First-principles data

WC gives CsCl-type LiPd (Pm3̄m) (remark: doubtful) a mean Fermi velocity of 7.426 10⁵ m/s.
MACE-MPA-0 (machine-learned potential) predicts that Li2LaCd (Fm-3m) has a bulk modulus of 23 GPa.
PBE+U gives TlMnNiF6 (Imma) a magnetic moment of 0.22 μB per atom.
DFT (PBE) predicts that FeB₄ (Pnnm) (at a pressure of 10 GPa) has a density of states within about 0.2 eV of the Fermi level of 0.324 states/eV per atom.
DFT (LDA) gives rock salt NaF (under uniaxial strain of -2% in the [110] direction) a volume of 11.3 Å³ per atom. Experimentally, unstrained NaF (Fm-3m) has a volume of 12.44 Å³/atom (303 K, diffraction).
PET-OMAD-S+D3(BJ) (machine-learned potential) gives GaAlInP₃ (P3m1) (ordering with P3m1 symmetry, 33% of pairs unlike) a volume of 21.3 Å³ per atom.
DFT (PBE) gives Zn₄Bi₂S (P4/mmm) a volume of 25.5 Å³ per atom.
HSE06@PBE predicts that β-Ge₃N₄ (relaxed from P63) has a calculated smallest direct gap of 3.421 eV.
MACE-MPA-0 (machine-learned potential) predicts that Zr2CB (P4/mmm) (on the lattice of Zr2CN) has an elastic constant C44 of 136.4 GPa, a Poisson's ratio (Hill average) of 0.279, a longitudinal speed of sound in a polycrystal of 8.725 km/s, a transverse speed of sound in a polycrystal of 4.831 km/s and an elastic Debye temperature of 689.0 K.
rev-vdW-DF2 predicts that Tl4Ga4SSe7 (Pm) has a mean distance from the Tl site to its 4 nearest neighbours of 2.731 Å.
DFT (LDA) predicts that In₃PAs₂ (P3m1) has a bulk modulus of 63 GPa.
DFT (r2SCAN) predicts that ThZn₄C₄ (I4/m) has a formation energy of 0.66 eV per atom.